DFT results

| compound | space group | case | experiment | theory | remark | result |
|---|---|---|---|---|---|---|
| KCu3CdC6N6 | P312 | - | - | DFT (r2SCAN) | - | cohesive energy 5.02 eV atom⁻¹ |
| NaCdAs | Pnma | - | volume = 22.71 Å³/atom (diffraction) | DFT-PBE | - | volume per atom 23.4 Å³ per atom |
| Ga3AsTe3 | Cm | - | - | r²SCAN+rVV10 | - | calculated electronic band gap 0.00 eV |
| Be2LiBC2 | I4/mmm | - | - | DFT (r2SCAN) | - | calculated electronic band gap 0.92 eV |
| Mn3MoN | Pm-3m | - | - | DFT (r2SCAN) | the magnetic order is undecided | max. atomic moment 2.75 μ_B; μ_0M_s 0.00 T; magnitude of the spin polarization at the Fermi level 0.0 % |
| ordered NiGa0.5Al0.5 | Fm-3m | compare: mixture | - | RPBE against the same mixture | - | RPBE energy relative to the mixture of competing phases 27 meV per atom |
| InBiSe3 | Cmc21 | - | InBiSe3 (alloy, R-3m): band gap = 0.85 eV (film, optical) | G0W0 with spin-orbit coupling | - | calculated electronic band gap 1.43 eV |
| Sr4NaN2I3 | R3m | - | - | HSE06, on r²SCAN's cells | - | HSE06 gap pressure coefficient ∂E_g/∂p 113.5 meV per GPa |
| GdMg6Rh3 | P6/mmm | - | - | DFT (r2SCAN) | - | net magnetic moment μ 0.00 Bohr magnetons per atom |
| TiRb2Br4F2 | I4/mmm | - | - | DD-r²SCANH with spin-orbit coupling | - | calculated electronic band gap 4.19 eV |
| BaNaAs | P-62m | - | - | DFT (r2SCAN) | - | volume per atom 30.3 Å³ per atom |
| Ir4Mg4BP | C2 | spin-unpolarized | - | DFT (r2SCAN) | - | formation energy from the elements -0.57 eV atom⁻¹ |
| Mo5Sm6Te28 | Cm | - | - | DFT (r2SCAN) | - | formation energy from the elements -0.81 eV atom⁻¹ |
| Ir2SrAs2 | I4/mmm | - | - | DFT (r2SCAN) | - | net magnetic moment μ 0.00 Bohr magnetons per atom |
| AuScGe | P-62m | - | - | DFT (r2SCAN) | - | net magnetic moment μ 0.00 Bohr magnetons per atom |
| IrCs2H5 | Fmm2 | - | - | DFT (r2SCAN) | - | formation energy from the elements -0.29 eV atom⁻¹ |
| CaCuP | P63/mmc | - | - | DFT (r2SCAN) | - | theoretical density 4.07 g/cm^3; energy relative to competing phases -131 meV per atom; cohesive energy 4.12 eV atom⁻¹ |
| Ti2UO6 | C2/m | - | - | r²SCAN+rVV10 | - | calculated electronic band gap 0.51 eV |
| calcium metaborate (CaB2O4) | Pbcn | - | - | G0W0 from r²SCAN, before the exciton | - | calculated G₀W₀ quasiparticle gap (excitonic effects neglected) 8.47 eV |
| beta-Bi2Pd | - | - | - | r²SCAN+rVV10 | - | net magnetic moment μ 0.00 Bohr magnetons per atom |
| RuMn6Ge | Fm-3m | - | - | DFT (r2SCAN) | - | volume per atom 14.0 Å³ per atom |
| CuHf5Ge3 | P63/mcm | - | - | DFT (r2SCAN) | - | volume per atom 17.9 Å³ per atom |
| Tc2SrBaO6 | Fm-3m | transition: Néel | - | r²SCAN linear response, Monte Carlo | - | Néel temperature from linear-response theory 899 K |
| Hg3RhK | Pm-3m | - | - | DFT (r2SCAN) | - | formation energy from the elements -0.20 eV atom⁻¹ |